DFT results

- Zr2Co2In (space group P4/mbm): r2SCAN meta-GGA elastic shear modulus 61 GPa, Young's modulus 157 GPa
- α-V2O5: G0W0@r2SCAN theoretical G0W0+SOC direct band gap 3.83 eV, theoretical energy difference between the lowest direct and fundamental quasiparticle gaps (G₀W₀ including spin–orbit coupling) 0.28 eV
- Co15IrPt56 (space group C2/m): r2SCAN meta-GGA maximum local moment m_max 2.32 μ_B, magnetization 0.53 T, abs((N_↑ − N_↓)/(N_↑ + N_↓)) at E_F 5 %, magnetic energy difference ΔE = E_other − E_FM (lowest-energy other order) 15 meV per magnetic atom
- beta-Mn2V2O7: r2SCAN+U theoretical band-gap energy 1.29 eV [measured: band gap 1.75 eV (beta, monoclinic thortveitite-like, powder, UV-vis diffuse reflectance)]
- YSc2Si2 (space group I4/mmm): r2SCAN meta-GGA (remark: the magnetic order is undecided) maximum local moment m_max 0.06 μ_B, magnetization 0.02 T, abs((N_↑ − N_↓)/(N_↑ + N_↓)) at E_F 21 %, magnetic energy difference ΔE = E_other − E_FM (lowest-energy other order) 1 meV per magnetic atom
- Cs3W2Si2N8 (space group I-42d), (112) surface: r2SCAN meta-GGA surface energy 0.88 J/m²
- MgNbO3 (space group P-3c1): r2SCAN meta-GGA theoretical band-gap energy 1.69 eV
- (311) spinel CdCr2O4 surface: r2SCAN meta-GGA ionization potential (IP) 4.21 eV
- (201) Mn5Si surface (space group C2/m): r2SCAN meta-GGA work function Φ 3.87 eV
- ZnGeP2 (space group P-42c), vacant Zn site (Va_{Zn}): the study of a defect (r2SCAN, against HSE06's band edges) mid-gap defect formation energy in the most favourable chemical-potential limit 2.17 eV
- (110) tetragonal BaNi2P4 surface, no spin: r2SCAN meta-GGA work function Φ 2.82 eV
- Mg9PtAu8Sn9 (space group I-4m2): r2SCAN meta-GGA volume 22.1 Å3/atom
- CrNb5Se8 (space group Pm): r2SCAN meta-GGA (remark: the magnetic order is undecided) magnetic moment 0.10 μB/atom
- (411) Th4ZrAgIn2 surface (space group I4/mcm): r2SCAN meta-GGA work function Φ 3.51 eV
- HgTeO3 (space group P-1): r2SCAN meta-GGA crystal density 7.87 g cm⁻³, ΔE vs. competing phases 15 meV atom⁻¹, cohesive energy of the solid 3.07 eV atom⁻¹ [measured: HgTeO3 (phase not stated): density 7.66 g/cm³]
- BaBe3B (space group P63/mmc): r2SCAN meta-GGA volume 16.3 Å3/atom
- Cs16Li16Co7BO32 (space group P1): HSE06 hybrid DFT crystal density 4.42 g cm⁻³, ΔE vs. competing phases 27 meV atom⁻¹
- Ta48CrSi15 (space group P1): r2SCAN meta-GGA elastic shear modulus 81 GPa, Young's modulus 215 GPa
- Mg2PdTe2 (space group I-42d), neutral vacant Mg site (Va_{Mg}), Mg-rich: r2SCAN+rVV10 formation energy 1.57 eV
- PrPt (space group Pnma): r2SCAN meta-GGA volume 24.6 Å3/atom
- HfTe4 (space group P4/mcc), elements: metals: r2SCAN+rVV10 energy cost of the most favourable interchange of two atoms of different species 3.65 eV
- Ti2Te3S (space group C2/m): r2SCAN+rVV10 magnetic moment 0.00 μB/atom
- CsLiMg3(BF4)8 (space group P-1): r2SCAN meta-GGA theoretical band-gap energy 9.14 eV
- Sc2CO (space group R-3m): r2SCAN meta-GGA volume 12.0 Å3/atom
- Pa4Re7Ge6 (space group Im-3m): r2SCAN meta-GGA formation energy per atom -0.43 eV atom⁻¹
- HfTaCuAl3 (space group R3m): r2SCAN meta-GGA formation energy per atom -0.46 eV atom⁻¹
- Si3N4 (space group R-3): HSE06 hybrid DFT theoretical band-gap energy 4.66 eV [measured: Si3N4 (amorphous): band gap 5.0 eV (approximate value)]
- ZnZrN2 (space group R-3m): HSE06 hybrid DFT volume 11.3 Å3/atom
- K2MoO4 (space group Fd-3m): HSE06 hybrid DFT theoretical band-gap energy 6.14 eV
- (001) Li3Ag2AuGa4Al2O12 surface (space group C2/m): r2SCAN meta-GGA (remark: may be polar) surface energy 2.29 J/m²
- Ba2ThTa2N6 (space group I4/mmm), (001) surface: r2SCAN meta-GGA surface energy 0.43 J/m²
- La2Zn2SbAsO2 (space group R3m): HSE06 hybrid DFT magnetic moment 0.00 μB/atom